First-principles data

DFT (PBEsol) predicts that Ir$_\text{Co}$ in tetragonal SrCo$_{2}$PAs (space group I4mm, tetragonal) (1-in-10 replacement) has a ΔE$_{sub}$ of 0.15 eV.
PET-MAD-S 1.6 (machine-learned potential) predicts that a vanadium atom occupying a Pt lattice site in rhombohedral PtTe (space group R-3m, rhombohedral) (1-in-14 replacement) (remark: doubtful: it includes the strain energy of another functional's geometry) has a ΔE$_{sub}$ of 0.70 eV.
DFT-LDA gives chalcopyrite CdGeP2 (space group I-42d) an average volume per atom of 21.8 Å^3/atom. In experiments on it, the volume is 22.15 Å³/atom (diffraction).
GFN1-xTB (tight binding) predicts that tetragonal ordered Sn$_{0.0625}$Ge$_{0.9375}$ (space group P-42m, tetragonal) has a DOS within ~0.4 eV of E$_{F}$ of 0.069 states/eV per atom.
r2SCAN+D3(BJ) gives the orthorhombic Ga$_{2}$O$_{3}$ (100) surface (space group Pbcn, orthorhombic) (14.7-Å-thick slab) (remark: doubtful: the cell isn't fully relaxed) a surface energy per unit area of 1.61 J m⁻².
r2SCAN+SOC predicts that Sr substituting for Cd in Cu2CdSnTe4 (space group I-42m) (1 in 4) (remark: doubtful: it includes the strain energy of another functional's geometry) has a ΔE$_{sub}$ of -1.68 eV.
r2SCAN+SOC gives the monoclinic Hf$_{2}$Mo$_{3}$Si$_{4}$ (010) surface (space group P2$_{1}$/c, monoclinic) (13.4-Å-thick slab) (remark: doubtful: it includes the strain energy of another functional's geometry) a surface energy per unit area of 2.36 J m⁻².
r2SCAN+SOC gives the tetragonal Ta$_{3}$W$_{2}$Ru (110) surface (space group P4/mmm, tetragonal) (6.8-Å-thick slab) (remark: doubtful: it includes the strain energy of another functional's geometry) a surface energy per unit area of 3.17 J m⁻².
r2SCAN+D3(BJ)-ATM predicts that the (110) surface of Mg4GaSn5 (space group P4/mmm) (7.1 Å film) has a WF of 4.02 eV.
r2SCAN meta-GGA gives the orthorhombic LaPtGa$_{2}$Al (100) surface (space group Imm2, orthorhombic) (8.5-Å-thick slab) a WF of 3.90 eV.
r2SCAN+D3(BJ)-ATM gives the monoclinic ordered Mg$_{0.25}$Cd$_{0.25}$Zn$_{0.5}$Se (010) surface (space group Cm, monoclinic) (8.2-Å-thick slab) an electron affinity χ of 3.73 eV.
r2SCAN meta-GGA predicts that Ta$_\text{Co}^{×}$ (site 1 of 4) in tetragonal TaNb$_{2}$MoCo$_{12}$ (space group I4mm, tetragonal) (32 atoms per supercell) has an average displacement of first-nearest-neighbor atoms away from the defect site of 0.077 angstrom and a largest displacement of a host atom of 0.179 angstrom.